DFT results

r2SCAN run on Ge3 Sr1 W5 [P-1] finished: density = 11.66 g/cm³, decomposition energy ΔEd (compound minus competing phases) = 95 meV/atom, E_coh = 6.02 eV/atom, density of states at the Fermi energy = 0.37 per eV per atom
r2SCAN run on Se4 Sr2 Zr1 [Pbam] finished: E_f = -2.0 eV/atom
r2SCAN+U run on dolerophanite (Cu2O(SO4)) finished: magnetic moment per atom = 0.0 μ_B/atom; vs experiment: CuS0.5O2.5 (alloy, C2/m): saturation moment per atom = 0.0575 μB (along b, 1.5 K, neutron diffraction)
r2SCAN run on La2NbAg [P21/c] finished: E_f = -0.1 eV/atom
r2SCAN run on Bi3 In3 Li2(11-20) slab [R3m] finished: surface formation energy = 0.4 J m-2
r2SCAN+rVV10 run on Co1 Ru2 S6 [P-3] finished: cell volume per atom = 15 Å³/atom
r2SCAN run on In1 O3 W1 [C2/m] finished: calculated bandgap energy = 1.7 eV
r2SCAN run on Ta3Fe2Si [Pm] finished: calculated bandgap energy = 0.0 eV
r2SCAN run on B2 C2 Ti1 [Pnnm] finished: cell volume per atom = 8 Å³/atom
r2SCAN run on B1 Fe6 Si1(011) slab [P21/m] finished: surface formation energy = 2.1 J m-2
PBEsol+DMFT at 600 K with a fixed double counting, paramagnetic run on Co2 Fe1 Pd2 Pt1 [Cmmm] finished: DMFT gap in the paramagnetic phase = 0.0 eV, largest single-axis instantaneous local moment from dynamical mean-field theory = 3.01 Bohr magnetons, largest long-time local moment (z component, paramagnetic DMFT) = 2.86 Bohr magnetons
G0W0@r2SCAN run on alpha-quartz SiO2 [P3221] finished: calculated direct–fundamental quasiparticle gap difference (G₀W₀, electron–hole interaction neglected) = 0.31 eV
r2SCAN run on MgReN3 [Ama2] finished: cell volume per atom = 19 Å³/atom
diffusion Monte Carlo on cohesion (with LDA's fixed nodes, against r2SCAN) run on C2 Cs2 [P-62m] finished: change in cohesive energy on going from DFT to diffusion QMC = 0.06 eV/atom
r2SCAN run on rhombohedral Ni3S2 finished: E_f = -0.4 eV/atom; vs experiment: formation enthalpy = -216.3 kJ/mol, or -0.4484 eV/atom (heazlewoodite, 298.15 K)
r2SCAN+rVV10 run on ZnMn2SiS5 [P21/c] finished: E_f = -0.9 eV/atom
r2SCAN run on Cu1 Ga3 O6 [P-31m] finished: magnetic moment per atom = 0.0 μ_B/atom
r2SCAN run on Ba1 Ca2 O3 [Cmcm] finished: cell volume per atom = 17 Å³/atom
r2SCAN+rVV10 run on Cd3 Fe2 Li5 Mn2 Rb7 Se14 [C2] finished: density = 4.39 g/cm³, decomposition energy ΔEd (compound minus competing phases) = 12 meV/atom, E_coh = 3.36 eV/atom
r2SCAN run on Bi1 O4 V1 [C2] finished: magnetic moment per atom = 0.0 μ_B/atom
PBEsol run on YCo2Cu3 [Cmmm] (remark: the magnetic order is undecided) finished: magnetic moment per atom = 0.0 μ_B/atom
r2SCAN run on Si5 Sr3 Tm2 [P21/m] finished: density = 4.97 g/cm³, decomposition energy ΔEd (compound minus competing phases) = 49 meV/atom, density of states at the Fermi energy = 0.37 per eV per atom
r2SCAN run on Nb1 Si2 Zr1 [P-1] finished: magnetic moment per atom = 0.0 μ_B/atom
r2SCAN run on Ga2 Ge1 O5 [Pnma] finished: cell volume per atom = 12 Å³/atom
r2SCAN run on B1 I6 Na3 [C2/m] finished: E_f = -0.9 eV/atom
r2SCAN run on Pb1 Pd1 Se1 [P213] finished: density = 9.71 g/cm³, decomposition energy ΔEd (compound minus competing phases) = 74 meV/atom, E_coh = 3.59 eV/atom, density of states at the Fermi energy = 0.30 per eV per atom
r2SCAN run on TaCoSi2 [Pnma] finished: density = 9.53 g/cm³, decomposition energy ΔEd (compound minus competing phases) = 49 meV/atom, E_coh = 6.01 eV/atom, density of states at the Fermi energy = 0.50 per eV per atom
AFQMC on the volume (with the RPA's size correction) run on Au1 In1 O2 [R-3m] finished: equilibrium volume V0 from auxiliary-field QMC = 14.67 Å³/atom, AFQMC volume correction = -0.5 %, bulk modulus from auxiliary-field quantum Monte Carlo = 131 GPa
r2SCAN run on Fe2GeO5 [Pmc21], (010) surface finished: E_vac − E_VBM = 6.7 eV
r2SCAN run on Lu2MoO5 [C2/m] finished: E_f = -3.2 eV/atom
r2SCAN+rVV10 run on F2 O13 Si4 V5 [P1] (remark: the magnetic order is undecided) finished: magnetic moment per atom = 0.1 μ_B/atom
r2SCAN run on Ba1 Cu1 O3 Y1 [Pnma] finished: density = 5.26 g/cm³, decomposition energy ΔEd (compound minus competing phases) = 58 meV/atom, E_coh = 5.75 eV/atom